Calculated properties

Ir2Pd in I4/mmm, under biaxial strain of +1.6% in the (001) plane; GGA-PBEsol; lowest zone-centre optic mode frequency (negative when imaginary): 129.2 1/cm
NaCl-type sodium bromide; GGA-PBE; calculated band-gap energy: 4.2 eV [experiment: band gap = 7.1 eV]
In4SbAs3 in P-43m, [110], [001] shear strain component = +3.38%; GGA-PBEsol; mean nearest-neighbour distance: 2.663 Å; minimum distance from In to its nearest neighbors: 2.645 Å; longest In–neighbour distance in the first coordination sphere: 2.787 Å
wurtzite indium nitride; r²SCAN; volume: 16 A^3/atom [experiment: volume = 15.39 Å³/atom (diffraction)]
Cd2Si2P3I3 in Cm, pressure: 2 GPa; LDA; DOS near E_F (about ±0.2 eV): 0.284 states/eV per atom
MgZnO2 in Cm, -0.75% uniaxial deformation along [100]; LDA; CBM effective mass: 0.25 mₑ
In2GaP3 in Cm; MACE-MPA-0 (machine-learned potential); Debye temperature (elastic): 307.2 K
Co5Pd in R32, -3% uniaxial deformation along [1-100]; BLYP; DOS near E_F (about ±0.2 eV): 0.884 states/eV per atom; spin polarization around the Fermi energy: -68.84 %; maximum spin magnetic moment on a single atom: 1.666 Bohr magnetons
Na3SbS4 (sodium thioantimonate) in I-43m, uniaxially strained by +2% along [111], zero transverse strain; HSE06@PBE; calculated band-gap energy: 3.0 eV
O1-nickel dioxide in P-3m1, under biaxial strain of -0.5% in the (0001) plane; GW (G0W0 from PBE); calculated minimum direct band gap: 1.789 eV
InBPAs in R3m; GGA-PBEsol; DOS near E_F (about ±0.2 eV): 0.297 states/eV per atom; average band velocity magnitude at E_F: 7.341 10⁵ m/s
Ba2LaAg3O6 in P4/mmm; GGA-PBEsol; volume: 17 A^3/atom
AuAg in P63/mmc; GGA-PBE; DOS near E_F (about ±0.2 eV): 0.285 states/eV per atom; average band velocity magnitude at E_F: 8.196 10⁵ m/s
β-Si3N4 in P63/m, +2% biaxial strain in the (0001) plane; HSE06@PBE; calculated minimum direct band gap: 6.040 eV [experiment: unstrained Si3N4 (γ, spinel, Fd-3m): band gap = 5.05 eV (direct)]
HfSi4C5 in R3m; GGA-PBE; reciprocal of the direction-averaged inverse hole effective mass: 0.723 mₑ
HfWTi2C4 in C2/m; r²SCAN; volume: 11 A^3/atom
In4AuAlAs5P in Cm; TPSS; calculated band-gap energy: 0.0 eV
Co3Ni3Sn4S4 in Cm, under biaxial strain of -0.8% in the (001) plane; GGA-PBEsol; longest Ni–neighbour distance in the first coordination sphere: 2.171 Å; out-of-plane strain ε_⊥ for the (001) orientation: 0.779 %
Ba3SrV4O12 in Pmmm; PBE+U; maximum spin magnetic moment on a single atom: 1.190 Bohr magnetons
ZrGe3O8 in C222; GGA-PBEsol; crystallographic density D_x: 5.276 g/cm3; mean nearest-neighbour distance: 1.915 Å; a-axis lattice constant: 5.355 Å; lattice parameter b: 9.565 Å; c lattice constant: 5.372 Å; mean distance d_avg of the 6 nearest atoms from the Ge site: 1.919 Å
alpha-gallium arsenate, under biaxial strain of +0.8% in the (10-10) plane; GGA-PBEsol; c lattice constant: 11.59 Å; crystallographic density D_x: 4.130 g/cm3; mean nearest-neighbour distance: 1.729 Å; minimum distance from O to its nearest neighbors: 1.706 Å; longest O–neighbour distance in the first coordination sphere: 1.844 Å; out-of-plane strain ε_⊥ for the (10-10) orientation: -0.647 % [experiment: unstrained GaAsO4 (hexagonal, P3121): density = 4.2 g/cm³ (calculated from X-ray cell); unstrained GaAsO4 (α-quartz structure, P3121): a = 4.986, c = 11.375 Å (173 K, diffraction)]
Sr2BiTaO6 in Pmm2, in the Ba2BiTaO6 lattice; HSE; calculated minimum direct band gap: 3.125 eV
TiSi2O6 in C222, under biaxial strain of -1.5% in the (100) plane; PET-MAD-S 1.6 (machine-learned potential); volume: 15 A^3/atom
MgZnNF in P-6m2; GGA-PBE; volume: 12 A^3/atom
MoReS4 in P-3m1; LDA; DOS near E_F (about ±0.4 eV): 0.447 states/eV per atom
w-boron nitride in P63mc, +2.4% uniaxial deformation along [1-100]; GLLB-SC; CBM effective mass: 0.43 mₑ
cubic perovskite rubidium lead iodide; PET-MAD-S 1.6 (machine-learned potential); VRH shear modulus G: 6.55 GPa; E_VRH: 17.38 GPa; elastic constant C11: 38.91 GPa; elastic constant C12: 5.52 GPa; elastic constant C44: 3.09 GPa; VRH Poisson's ratio: 0.326
HfSn3S8 in R-3m, -0.5% uniaxial deformation along [1-100]; GGA-PBE; E_strain: 0.140 meV/atom; uniaxial stress σ (positive in tension): -0.310 GPa
MgCdPb2O4 in P4mm; r²SCAN+rVV10; volume: 16 A^3/atom
orthorhombic ZnSiN2 in Pna21, +0.75% uniaxial strain along [100]; GGA-PBEsol; volume: 10 A^3/atom
2H-SiGe; GGA-PBEsol (remark: without LO-TO splitting); highest phonon wavenumber at q = 0 (without LO–TO splitting): 404 1/cm [experiment: Si0.5Ge0.5 (diamond-type random alloy, Fd-3m): highest zone-centre phonon = 490 cm⁻¹ (film, 300 K, Raman scattering)]
MgTaNbO6 in P-421m, (001)-plane biaxial strain: -3.6%, cell clamped out of plane; GGA-PBEsol; mean nearest-neighbour distance: 1.948 Å; minimum distance from Nb to its nearest neighbors: 1.935 Å; longest Nb–neighbour distance in the first coordination sphere: 1.969 Å